Li3Fe2O5 (P-1, No. 2) / r2SCAN+U / magnetic moment: 0.00 μ_B/atom
MnTe (I4/mmm, No. 139) / r2SCAN+rVV10 / ΔH_f: -0.48 eV/atom [measured: MnTe (hexagonal, P63/mmc): formation enthalpy = -109.2 kJ/mol (298 K)]
Li5NiN2 (P6/mmm, No. 191) / DFT-r2SCAN / ΔH_f: -0.41 eV/atom
LiCrSe2 (R-3m) / DFT-PBE / magnetic moment: 0.00 μ_B/atom
AlH2Cl (C2/m, No. 12) / r2SCAN+D4 / magnetic moment: 0.00 μ_B/atom
La2Au3Ga5 (P4mm, No. 99) / DFT-r2SCAN / ΔH_f: -0.72 eV/atom
SrMnO3 (C2/c, No. 15) / r2SCAN+U / ΔH_f: -2.51 eV/atom
NaTl2AlF6 (Fm-3m) / DFT-r2SCAN / density: 6.65 g cm⁻³ / ΔE vs. competing phases: -29 meV per atom / cohesion energy: 4.39 eV/atom
Th2Se3S (P21/m) / HSE06 with spin-orbit coupling / computed E_gap: 0.96 eV
MgHgO2 (R-3m) / DFT-r2SCAN / high-frequency dielectric constant ε_∞ (r2SCAN): 4.84
Cu2Ni3O8 (C2/m, No. 12) / r2SCAN+U / site magnetic moment (max.): 0.83 μ_B / magnetization: 0.01 T / spin polarization ratio at the Fermi energy (absolute value): 74 %
half-Heusler CoMnTe / DFT-r2SCAN / magnetic moment: 1.33 μ_B/atom
Rb2NiO3 (Cmcm, No. 63) / r2SCAN+rVV10 / ΔH_f: -1.26 eV/atom
CrNbTcO6 (P42nm) / r2SCAN+U / computed E_gap: 1.36 eV
TlBiSe2 (R-3m, No. 166), gap: HSE06, wavelength: 589, thickness: 500 / r2SCAN+rVV10 / computed Kane energy E_P of the lowest direct interband transition: 0.91 eV
CrO (P4_2/m, No. 84) / r2SCAN+U / site magnetic moment (max.): 3.04 μ_B / magnetization: 0.53 T / energy by which FM order is favored over the best competing order: -288 meV per magnetic atom
SrICl (P-62m, No. 189) / r2SCAN+rVV10 / density: 4.55 g cm⁻³ / ΔE vs. competing phases: 33 meV per atom / cohesion energy: 4.01 eV/atom [measured: SrICl (phase not stated): density = 4.1 g/cm³ (Eu2+-doped)]
Sr2MnReO6 (R-3) / r2SCAN+U / density: 6.66 g cm⁻³ / density of states at the Fermi energy: 0.263 per eV per atom
MnOF2 (Cc, No. 9) / DFT-r2SCAN / cell volume per atom: 10.4 Å³ per atom
TlYS2 (R-3m, No. 166) / r2SCANh / computed E_gap: 2.22 eV
GdOs2Si2 (I4/mmm, No. 139) / DFT-r2SCAN / G: 90.9 GPa / Young's modulus E: 232 GPa
KLaPdO3 (C2/m, No. 12) / DFT-r2SCAN / cell volume per atom: 16.0 Å³ per atom [measured: volume = 15.97 Å³/atom (294 K, diffraction)]
Ca3SbN (Pm-3m, No. 221) / the RPA on formation and cohesion (on PBE's orbitals) / RPA formation energy: -1.19 eV/atom / atomisation energy per atom within the random phase approximation (RPA): 3.60 eV/atom
Tl2CdSiSe4 (I-42m) / HSEsol / computed smallest direct gap: 1.14 eV / density: 6.85 g cm⁻³ / ΔE vs. competing phases: 2 meV per atom
Co4F11 (P1, No. 1) / r2SCAN+U / site magnetic moment (max.): 3.09 μ_B / magnetization: 0.06 T / energy by which FM order is favored over the best competing order: -92 meV per magnetic atom
Hg2Fe3O2F7 (C2/m, No. 12) / r2SCAN+U / cell volume per atom: 13.9 Å³ per atom
Cu5Ni2O8 (Immm, No. 71) / DFT-r2SCAN / ΔH_f: -0.77 eV/atom
LiVCl3 (R3c, No. 161) / r2SCAN+U / site magnetic moment (max.): 2.52 μ_B / magnetization: 0.35 T / energy by which FM order is favored over the best competing order: 2.1 meV per magnetic atom
Sr2Si(CN2)4 (I-4, No. 82) / DFT-r2SCAN / density: 2.79 g cm⁻³ / ΔE vs. competing phases: 94 meV per atom / cohesion energy: 5.77 eV/atom
SrZnSb2 (P4/nmm, No. 129) / r2SCAN+rVV10 / magnetic moment: 0.00 μ_B/atom
(C4H6O2)(Br2) (P-1, No. 2), gap: HSE06, wavelength: 589, thickness: 500 / an independent-particle absorption spectrum (r2SCAN+D4, shifted to HSE06's gap) / computed optical absorption edge minus bandgap: 0.05 eV / polarization-dependent absorption edge shift: 0.86 eV / optical absorption coefficient α at 589 nm: 0.00 per μm / theoretical maximum solar cell efficiency for a film 500 nm thick: 1.7 % / refractive index at a wavelength of 589 nm: 1.95 / birefringence at 589 nm: 0.856
K2CdO2 (Pbcn, No. 60) / DFT-PBE / computed smallest direct gap: 1.41 eV